We ran PBEsol on cubic Laves phase LaPt2 and found that its volume is 19.4 Å³/atom. In experiments on it, the volume is 19.58 Å³/atom (diffraction). When orthorhombic HfNbTi2O8 [Pmmm] (under 4 GPa pressure) is calculated with rev-vdW-DF2, the density of states N(E) averaged over approximately E_F ± 0.4 eV is 0.391 states/eV per atom.